Calculated properties

PBE predicts that the Mn(V) defect in AlB2-type VB2 (1 in 8) has a density of states within about 0.4 eV of the Fermi level of 0.449 states/eV per atom, a spin polarisation near the Fermi level of 7.04 %, a net spin moment of the cell of 1.851 μB and a largest spin moment on one atom of 1.843 μB. LDA gives a neutral Ir vacancy in IrTe2 [P-3m1] (27-atom cell) a density of states within about 0.4 eV of the Fermi level of 0.593 states/eV per atom. PBE gives the neutral N(C) defect in C1 Hf2 N1 [#166] (28-atom cell) a density of states within about 0.4 eV of the Fermi level of 0.238 states/eV per atom. revPBE gives WC-type TaC [P-6m2] a density of states within about 0.4 eV of the Fermi level of 0.735 states/eV per atom. r²SCAN predicts that Fe2P-type MnFeP has a density of states within about 0.4 eV of the Fermi level of 0.349 states/eV per atom, a spin polarisation near the Fermi level of 3.11 % and a largest spin moment on one atom of 3.227 μB. In experiments on MnFeP (Pnma), the ordered moment is 2.6 μB (for Mn). SCAN predicts that the W(Ti) defect in C1 N1 Nb1 Ti1 [#156] (1 in 9) has a density of states within about 0.4 eV of the Fermi level of 0.328 states/eV per atom. r²SCAN predicts that Co1 Ni1 Pd1 Pt1 [#47] has a density of states within about 0.4 eV of the Fermi level of 0.925 states/eV per atom, a spin polarisation near the Fermi level of -68.74 % and a largest spin moment on one atom of 2.291 μB. rev-vdW-DF2 gives a neutral F vacancy in Rb2PdAgF6 [I4/mmm] (30-atom cell) a density of states within about 0.4 eV of the Fermi level of 0.224 states/eV per atom. RPBE predicts that C3 N1 Zr4 [#166] has a density of states within about 0.4 eV of the Fermi level of 0.172 states/eV per atom. rev-vdW-DF2 predicts that P substituting for N in WN [P63mc] (1 in 18) has a density of states within about 0.4 eV of the Fermi level of 0.547 states/eV per atom. r²SCAN predicts that C5 Ti8 [#166] has a density of states within about 0.4 eV of the Fermi level of 0.465 states/eV per atom. r²SCAN predicts that the neutral In(Mg) defect (next to 2 In and 10 Mg) in In1 Mg5 [#189] (36-atom cell) has a density of states within about 0.4 eV of the Fermi level of 0.370 states/eV per atom. PBE predicts that Co3PdSi4 [R3] (remark: doubtful: the average over energy may be far from the value at the Fermi level itself, and can even change the other way) has a density of states within about 0.4 eV of the Fermi level of 0.376 states/eV per atom. r²SCAN gives ordered NiGe0.25Si0.75 [#6] a density of states within about 0.4 eV of the Fermi level of 0.275 states/eV per atom. PBEsol predicts that Co3 H4 Ni1 [#221] has a density of states within about 0.4 eV of the Fermi level of 0.808 states/eV per atom, a spin polarisation near the Fermi level of -61.33 %, a largest spin moment on one atom of 1.048 μB and an energy of mixing from NiH and CoH in the Fm-3m structure of 35.69 meV/atom. PBEsol predicts that RuAl [P4/mmm] (under +3% of biaxial strain in the (001) plane) has a density of states within about 0.4 eV of the Fermi level of 0.759 states/eV per atom. revTPSS gives the neutral O(i) defect in C2 Nb1 V1 [#166] (28-atom cell) a density of states within about 0.4 eV of the Fermi level of 0.418 states/eV per atom. PBEsol predicts that the neutral Va(Al) defect in Al1 Mg7 [#187] (48-atom cell) has a density of states within about 0.4 eV of the Fermi level of 0.401 states/eV per atom. PBE gives the Zr(Ta) defect (site 1 of 3) in ordered Ta0.75Nb0.25N [#6] (16.7% Zr) a density of states within about 0.4 eV of the Fermi level of 0.320 states/eV per atom. r²SCAN+SOC predicts that the Hg(Ga) defect (next to 6 Ga, 2 Hf and 4 Ti) in ordered Hf0.5Ti0.5Ga2 [#119] (1 in 16) has a density of states within about 0.4 eV of the Fermi level of 0.335 states/eV per atom. r²SCAN predicts that Co3NiGeSi3 [Pm] has a density of states within about 0.4 eV of the Fermi level of 0.395 states/eV per atom. PBEsol predicts that Au4 Pb2 Zr3 [#189] has a density of states within about 0.4 eV of the Fermi level of 0.478 states/eV per atom. PBE gives Co4 Ni1 Si10 [#2] a density of states within about 0.4 eV of the Fermi level of 0.291 states/eV per atom. r²SCAN gives Ti6C5N [C2/m] a density of states within about 0.4 eV of the Fermi level of 0.176 states/eV per atom.